Simulation summary

We ran PBE on a neutral Pb-on-Sn antisite in B₂O₆PbSn (R3̄) (40-atom simulation cell, with respect to the elemental phases) (remark: doubtful: it includes the strain energy of another functional's geometry) and found that its formation enthalpy is 2.79 eV.

When a neutral Co-on-Si antisite (10-fold site) in CoNiSi4 (R-3m) (24-atom cell) is calculated with rev-vdW-DF2, the average DOS within approximately ±0.4 eV of the Fermi level is 0.362 states/eV per atom, the spin polarisation near the Fermi level is -6.16 %, the net μ_spin per cell is 1.49 μ_B and the max. atomic spin moment ms is 1.039 μ_B.

We ran PBEsol on Hf-site Nb in HfN₄Zr₃ (Cmmm) (1 in every 4 substituted) and found that its average DOS within approximately ±0.4 eV of the Fermi level is 0.326 states/eV per atom.

We ran PBE+D3(BJ) on a neutral Ge interstitial in GaSiGe2 (P1) (32-atom cell) and found that its average DOS within approximately ±0.4 eV of the Fermi level is 0.361 states/eV per atom.

Experiment gives the (110) surface of InP (F-43m) an ionisation energy of 5.69 eV ((110) face, photoelectric threshold). When the cubic InP (110) surface (F4̄3m) (d_slab = 14.5 Å) is calculated with r²SCAN, the ionization potential is 5.41 eV.

We ran PBE on the AlInPSb (112̄0) surface (R3m) (d_slab = 10.8 Å) and found that its theoretical VBM–CBM gap is 0.81 eV.

When the D022 Pt₃V (100) surface (d_slab = 5.8 Å) is calculated with MEAM (force field), the surface energy γ is 2.59 J m⁻².

Measurements on Ti (hcp, P63/mmc) find a work function of 4.33 eV. We ran PBE on the ω-Ti (101̄0) surface (d_slab = 5.1 Å) and found that its work function Φ is 3.64 eV.

We ran PBE+D3(BJ) on a sheet of In6Se5S (Cm) (2 layers) and found that its energy of cleavage is 0.31 J m⁻².

We ran PBEsol on HfN₃NbZr (C2) and found that its average DOS within approximately ±0.4 eV of the Fermi level is 0.339 states/eV per atom.

When the GeSi₃Ti₂ (100) surface (C2) (d_slab = 4.2 Å) is calculated with RPBE (remark: doubtful: it includes the strain energy of another functional's geometry), the surface energy γ is 1.40 J m⁻².

We ran PET-OMat-S (machine-learned potential) on Y substituting for Ba in cubic BaF2 (Fm-3m) (1 in 8) and found that its substitution energy is 1.31 eV.

When the GaInTe₂ (112̄0) surface (R3̄m) (d_slab = 8.5 Å) is calculated with LDA (VWN), the average DOS within approximately ±0.2 eV of the Fermi level is 0.391 states/eV per atom.

When the CrFeTe₂ (101̄0) surface (P3̄m1) (d_slab = 10.4 Å) is calculated with SevenNet-l3i5 (machine-learned potential), the surface energy γ is 0.43 J m⁻².

In experiments on undoped N4Si3 (amorphous), the band gap is 5.0 eV (stoichiometric). When N-site O (site 1 of 2) in β-N₄Si₃ (P6₃/m) (1 in every 16 substituted) is calculated with PBEsol, the theoretical widest band gap in the vicinity of the Fermi level is 3.544 eV and the theoretical ε(lowest unoccupied) − ε(highest occupied) is 0.000 eV.

Measurements on bulk NaO3Sb (ilmenite, R-3) find a band gap of 3.6 eV. When the ilmenite NaO₃Sb (112̄0) surface (d_slab = 8.0 Å) is calculated with r²SCAN, the theoretical VBM–CBM gap is 2.51 eV.

When the anatase O₂Ti (110) surface (d_slab = 6.6 Å) is calculated with LDA, the average nearest-neighbor distance is 1.833 Å, the vertical distance between the film's topmost and bottommost nuclei is 5.524 Å and the shortest interatomic distance is 1.776 Å.

We ran r2SCAN+rVV10 on the AlCu₃In₂O₆ (100) surface (C2/m) (d_slab = 5.1 Å) and found that its ionization potential is 5.59 eV.

We ran PBEsol on Si-site Ga (site 3 of 4) in Ge₂Si (P3m1) (1 in every 12 substituted) and found that its substitution energy is 0.07 eV.

When Bi₄SSb₄SeTe₁₀ (P1) is calculated with GLLB-SC, the directional harmonic mean hole mass ⟨1/mh*⟩⁻¹ is 0.085 m_e.

When GaIn₃Sb₄ (P4̄3m) is calculated with LDA, the ΔH_mix relative to InSb (F4̄3m) and GaSb (F4̄3m) is 9.437 meV atom⁻¹.

We ran LDA+U on Rh-site Pd in delafossite CuO₂Rh (1 in every 7 substituted) (remark: doubtful: the moment doesn't fit the electron count, so bands are partly filled on this k-mesh) and found that its net μ_spin per cell is 0.562 μ_B and its max. atomic spin moment ms is 0.276 μ_B.

When a two-dimensional (2D) nanosheet of BN (P6̄m2) (1-layer-thick film) is calculated with LDA, the CBM effective mass is 0.93 m_e.

We ran PBE on MoW2O9 (Cmmm) (remark: doubtful: the gap is so narrow that the bands may be inverted) and found that its CBM effective mass is 0.24 m_e.